According to HSEsol, the (001) facet of Ruddlesden-Popper Sr₂TiO₄ (18.8 Å film) has a computed band gap of 3.49 eV. When bulk Sr2TiO4 (I4/mmm) is measured, the band gap is 3.25 eV (powder, photoelectrochemical photocurrent spectrum).
According to TASK, BaSrIn₂Al₂Te₈ (#89) has a computed band gap of 1.67 eV.
At the DFT-HSE06 level, a (101)-oriented slab of Mg₅Y (about 13 Å thick ({301} on the underlying tetragonal axes)) shows a computed band gap of 0.00 eV.
At the HISS level, the (010) facet of MgPb₃S₃Se (#8) (6.1 Å film) shows a computed band gap of 1.29 eV.